## GeSi2N4 (Cc), [001] axis strained uniaxially by -1%
MACE-MPA-0 (machine-learned potential) results
atomic volume: 10.3 Å³ per atom

## CsAg2I3 (Cmcm)
SevenNet-0 (machine-learned potential) results
atomic volume: 44.0 Å³ per atom
experiment: CsAg2I3 (Pnma): volume 39.52 Å³/atom (diffraction)

## CuP2 (P21/c), +0.5% biaxial strain in the (010) plane
SevenNet-l3i5+D3(BJ) (machine-learned potential) results
atomic volume: 15.4 Å³ per atom
experiment: unstrained CuP2 (P21/c): volume 16.14 Å³/atom (diffraction)

## Hf4Sn2SiGeO16 (Pmmm), [010] axis strained uniaxially by +1%
PET-OMat-S (machine-learned potential) results
atomic volume: 11.8 Å³ per atom

## W3VS4Se4 (P-6m2)
PBE+D3(BJ) results
atomic volume: 18.3 Å³ per atom

## delafossite CuAlO2 (R-3m), -1.2% biaxial strain in the (0001) plane
PET-OMAD-S (machine-learned potential) results
atomic volume: 9.7 Å³ per atom
experiment: unstrained CuAlO2 (R-3m): volume 10.04 Å³/atom (diffraction)

## SnZn3O4 (P3m1), pressure: 2 GPa
GGA-PBEsol results
atomic volume: 13.0 Å³ per atom

## YInOSe (R3m)
GGA-PBEsol results
atomic volume: 22.6 Å³ per atom